Calculated properties

Calculations on GaAl3P4 in Cc with SevenNet-l3i5 (machine-learned potential) yield a volume of 20.8 Å³ per atom.

With PET-OMat-S (machine-learned potential), we obtain for rubidium telluride in Fm-3m a volume of 53.1 Å³ per atom.

With DFT-PBEsol, we obtain for HgS2 in Pa-3 a volume of 21.0 Å³ per atom.

Experimentally, Sn (Fd-3m) has a volume of 34.19 Å³/atom (diffraction). Calculations on alpha-tin in Fd-3m with GFN1-xTB (tight binding) yield a volume of 34.4 Å³ per atom.

Calculations on ordered Mg0.5Zn0.5S0.25Se0.25Te0.5 in P4mm with rev-vdW-DF2 yield a volume of 22.1 Å³ per atom.

With MACE-MPA-0 (machine-learned potential), we obtain for Ga2Al3BN6 in P3m1 a volume of 10.2 Å³ per atom.

Calculations on LiCu4PAs2 in P4/mmm with PET-OMAD-S (machine-learned potential) yield a volume of 18.7 Å³ per atom.

When TiN (Fm-3m) is measured, the volume is 9.49 Å³/atom (diffraction). Calculations on rock-salt TiN in Fm-3m with optB88-vdW yield a volume of 9.6 Å³ per atom.